Simulation summary

compound & space group & case & experiment & theory & remark & result \\
\hline
Ti$_{2}$NbB$_{4}$ & No. 71 & - & - & HSE12+SOC & - & calculated energy band gap 0.00 eV \\
ordered Ga$_{0.5}$Al$_{0.5}$P & No. 12 & (100) face, thickness t = 6.4 Å & - & HSE06 & doubtful: the cell may not be fully relaxed & separation of the film's two opposite outermost atomic planes 8.659 Å \\
Ni$_{5}$Al & No. 59 & (010) face, thickness t = 11.1 Å & - & HSE06 & - & density of states N(E) averaged over approximately E$_{F}$ ± 0.2 eV 0.259 states/eV per atom; spin polarization near the Fermi level -28.37 %; largest local spin magnetic moment μ$_{spin}$ 0.832 Bohr magnetons \\
ordered In$_{0.2}$Ga$_{0.8}$N & No. 44 & substitutional C on the N site (next to 2 Ga and 2 In), 1-in-15 replacement & In0.2Ga0.8N (alloy, P63mc): band gap 2.58 eV (film, 51 nm, band-edge photoluminescence peak) & r²SCAN & - & calculated widest DOS gap near the Fermi level E$_{F}$ 0.437 eV; calculated energy gap between occupied and unoccupied states 0.437 eV \\
Mg$_{14}$CuAl & No. 187 & neutral Cu self-interstitial, vs. pure elements, 48 atoms/cell & - & PBEsol & - & ΔE$_{f}$ 0.23 eV \\
Ti$_{2}$Sn & No. 194 & substitutional Lu on the Ti site (11-fold site), doped with 25% lutetium & - & rMS-RPBEl & - & density of states N(E) averaged over approximately E$_{F}$ ± 0.4 eV 0.963 states/eV per atom \\
Sr$_{2}$Zn$_{3}$SnGe$_{4}$ & No. 115 & neutral Sr antisite on the Zn site (4-fold site), vs. pure elements, 30 atoms/cell & - & MACE-MPA-0 (machine-learned potential) & - & ΔE$_{f}$ -0.30 eV \\
Au$_{4}$GaSnSb$_{2}$ & No. 139 & (100) face, thickness t = 5.6 Å & - & LDA & - & vacuum work function 4.72 eV \\
MoSiC$_{2}$ & No. 115 & - & - & rSCAN & doubtful: it includes the strain energy of another functional's geometry & formation energy from the elements 0.37 eV per atom \\
ZrTaAlC & P63mc & O substituting for C, 12.5% O & - & HSE06 & - & density of states N(E) averaged over approximately E$_{F}$ ± 0.4 eV 0.267 states/eV per atom \\
LaO3 & Cmcm & (001) surface, 4.2 Å film & - & HSE06 & doubtful: it includes the strain energy of another functional's geometry & specific surface energy 0.37 J m-2 \\
Mg$_{6}$FeO$_{8}$ & No. 225 & substitutional F on the O site (5-fold site), 1-in-16 replacement & - & HSE06 & - & total spin moment m$_{s}$ of the cell 7 Bohr magnetons; largest local spin magnetic moment μ$_{spin}$ 4.123 Bohr magnetons \\
Ni3AuIn2 & P-6m2 & neutral In vacancy (9-fold site), 36-atom cell & - & HSE06 & - & density of states N(E) averaged over approximately E$_{F}$ ± 0.4 eV 0.449 states/eV per atom \\
NiCuAl3 & R3m & neutral Al vacancy (next to 6 Al, 3 Cu and 3 Ni), 35-atom cell & - & r²SCAN & - & density of states N(E) averaged over approximately E$_{F}$ ± 0.4 eV 0.378 states/eV per atom \\
Sc4Pt2CuZn & - & (11-20) film, about 9 Å thick ({110} on the underlying cubic axes) & - & r²SCAN & - & vacuum work function 3.68 eV \\
Ba2ZnO3 & C2/c & - & - & r2SCAN+D3(BJ) & doubtful: it includes the strain energy of another functional's geometry & formation energy from the elements -2.51 eV per atom \\